crystal & symmetry & theory & remark & result & experiment \\
\hline
almandine (Fe$_{3}$Al$_{2}$Si$_{3}$O$_{12}$) & - & r2SCAN+D3 & D3 may have made this false & lattice constant a 11.475 Å & a = 11.526 Å (almandine) \\
tetragonal Tl$_{2}$CdSnSe$_{4}$ & I$\bar{4}$2m, No. 121 & vdW-DF-cx & - & lattice constant a 7.970 Å; lattice constant c 6.861 Å & a = 8.048, c = 6.857 Å (X-ray diffraction) \\
antifluorite K$_{2}$Se & - & r2SCAN+rVV10 & - & lattice constant a 7.628 Å & a = 7.692 Å (antifluorite) \\
Y2C electride & R-3m & LAK & - & lattice constant a 3.655 Å; lattice constant c 18.435 Å & a = 3.617, c = 17.96 Å (anti-CdCl2 type) \\
triclinic Fe$_{2}$B$_{2}$O$_{5}$ & P$\bar{1}$, No. 2 & r²SCAN & - & lattice constant a 3.254 Å; lattice constant b 6.124 Å; lattice constant c 9.314 Å; cell angle α 104.24 degrees; cell angle β 90.38 degrees; cell angle γ 91.63 degrees & a = 3.239, b = 6.168, c = 9.387 Å (single crystal, single-crystal X-ray diffraction, on the paper's own axes) \\
cubic ErPdSb & F$\bar{4}$3m, No. 216 & BEEF-vdW & - & lattice constant a 6.599 Å & a = 6.472 Å (single crystal, single-crystal X-ray diffraction) \\
rhombohedral YFe$_{3}$ & R$\bar{3}$m, No. 166 & r2SCAN+rVV10 & - & lattice constant a 5.164 Å; lattice constant c 24.281 Å & a = 5.133, c = 24.6 Å (PuNi3 type) \\
Co2FeGa & Fm-3m & HSEsol & - & lattice constant a 5.655 Å & a = 5.737 Å (L2_1) \\